BEEF-vdW gives defect chalcopyrite ZnGa₂Se₄ a volume of 25.5 Å³/atom. BLYP gives Fe2P-type Pt2Ge in P-62m a volume of 17.1 Å³/atom. PBE0 predicts that rock-salt LiF has a volume of 8.1 Å³/atom. Experiment gives it a volume of 8.17 Å³/atom (diffraction). BLYP predicts that defect chalcopyrite HgGa2S4 in I-4 has a volume of 25.4 Å³/atom. Measurements on HgGa2S4 (I-4) find a volume of 22.21 Å³/atom (diffraction).